Within rVV10, WZrSe2Te2 (P3m1) is found to have a density of states within about 0.2 eV of the Fermi level of 0.343 states/eV per atom. Within DFT (PBE), cubic CaVO3 (Pm-3m) is found to have a volume of 11.0 Å³/atom. GaB2As3 (Imm2) (+1% biaxial strain in the (001) plane, other dimensions held) was studied in HSE06@PBE, where its computed band gap equals 1.20 eV. Within DFT (PBEsol), tetragonal Sr2TiN2Br2 (I4/mmm) (-0.8% uniaxial strain along [001]) (remark: doubtful: the gap is so narrow that the bands may be crossed or inverted) is found to have a computed band gap of 0.14 eV. Within PBE+D3(BJ), trigonal TiSnS4 (titanium tin sulfide) (P-3m1) is found to have a density of 3.982 g/cm³, a mean distance to the nearest neighbour of 2.498 Å, a lattice constant a of 3.533 Å, a lattice constant c of 11.37 Å and a mean distance from the Ti site to its 6 nearest neighbours of 2.450 Å. Within DFT-LDA, tetragonal NaAgO (sodium silver oxide) (I4/mmm) is found to have a volume of 16.0 Å³/atom. As measured, it has a volume of 17.43 Å³/atom (diffraction). Within DFT (PBE), orthorhombic Ti3WSi4 (titanium tungsten silicide) (Pmmm) (remark: without LO-TO splitting) is found to have a highest zone-center phonon frequency of 407 cm-1. Within DFT-LDA, orthorhombic Sn2GeSi (Pmm2) (-1.5% biaxial strain in the (001) plane) is found to have a volume of 26.0 Å³/atom. tetragonal MoRuCuAl6 intermetallic (I4mm) was studied in PET-OMat-S (machine-learned potential), where its elastic constant C44 equals 41.96 GPa. Within MACE-MPA-0+D3(BJ) (machine-learned potential), orthorhombic SnCSi2O8 (Imm2) (remark: without LO-TO splitting) is found to have a highest zone-center phonon frequency of 2388 cm-1. Within DFT (PBE), orthorhombic CdSb (cadmium antimonide) (Pmmm) is found to have a density of states within about 0.2 eV of the Fermi level of 0.517 states/eV per atom, a mean Fermi velocity of 11.76 10⁵ m/s and an energy relative to the Pbca structure of 148.1 meV/atom. CdZnSSe (R3m) (+1% biaxial strain in the (0001) plane) was studied in r2SCAN meta-GGA, where its energy relative to the unstrained cell equals 1.502 meV/atom and its mean in-plane stress, positive in tension equals 0.993 GPa.